| crystal | space group | system | functional | remark | calculated smallest direct gap [eV] | lab value |
|---|---|---|---|---|---|---|
| CdSnO3 | R32 | +3% biaxial strain in the (0001) plane | HSE06 | - | 2.035 | unstrained CdSnO3 (Pnma): band gap = 3.0 eV (powder) |
| trigonal Sb2TeSe | P3m1 | - | HSE06@PBE | doubtful: the step to a band edge, which was taken from another method's bands, may not hold here | 0.162 | - |
| trigonal WMo3S4Se4 | P3m1 | - | LDA | - | 1.324 | - |
| CuPt-ordered InGaP2 | R3m | - | HSE06@PBE | - | 1.212 | band gap = 1.85 eV (CuPt-ordered, 298 K, ordered alloy, smallest gap observed) |
| monoclinic In3AlP2As2 | Cm | - | HSE06@PBE | - | 1.321 | - |
| orthorhombic Mg3ZnO4 | Cmmm | - | PBEsol | - | 3.381 | - |
| orthorhombic KLaZr2O6 | Amm2 | - | PBE0 | - | 5.889 | - |
| wurtzite SnC | P63mc | +0.75% biaxial strain in the (0001) plane | GW (G0W0@PBE) | - | 1.176 | - |
| trigonal Li2AgF3 | P-3m1 | - | PBE0@PBE | - | 5.027 | - |
| hexagonal Y2O3 | P-3m1 | - | LDA | - | 4.694 | Y2O3 (Ia-3): band gap = 5.6 eV (approximate value) |
| monoclinic Sn3Ge4SeTe6 | Cm | biaxially strained by -3% in the (001) plane, cell otherwise fixed | HSE06 | - | 0.511 | - |
| Li2TaVO6 | R3 | on the lattice of Li2TaNbO6 | PW91 | - | 2.590 | - |
| monoclinic Pb4Mg4S7Se | Cm | biaxially strained by +1% in the (100) plane, cell otherwise fixed | PBEsol | - | 1.647 | - |
| GaN | - | at a pressure of 5 GPa | GLLB-SC | - | 3.153 | GaN (P63mc) at ambient pressure: band gap = 3.4 eV (bulk) |
| trigonal YLuO3 | P3m1 | biaxially strained by +2% in the (11-20) plane, cell otherwise fixed | AM05 | - | 3.872 | - |
| tetragonal BaCaHf2O6 | P4/mmm | - | PBE | - | 3.718 | - |
| MoTe2 | - | isolated sheet, biaxial strain ε∥ = +2% | WC | - | 1.092 | - |
| SnSeO4 | C2/c | - | TPSS | - | 2.794 | - |
| Cs2TaNbO6 | P4/mmm | - | LDA | - | 1.318 | - |
| orthorhombic BaPbTi2O6 | Pmm2 | (100) in-plane biaxial strain of +1.5% | r²SCAN | doubtful: it relaxed to a cell whose proportions differ from the given one's by over 8% | 2.620 | - |
| tetragonal GeHf5N8 | I-4 | - | HSE06@PBE | - | 3.144 | - |
| monoclinic GaAl3N4 | Pm | - | PBE0@PBE | - | 5.366 | Al0.75Ga0.25N (alloy, wurtzite, P63mc): band gap = 5.25 eV (film, 300 K, deep-UV photoluminescence) |
| orthorhombic W2TeO9 | Cmmm | -1.2% strain applied along the [100] axis | HSE06@PBE | - | 3.103 | - |
| MgCdSSe | Pmm2 | -2% biaxial strain in the (001) plane | GW (G0W0@PBE) | - | 2.767 | - |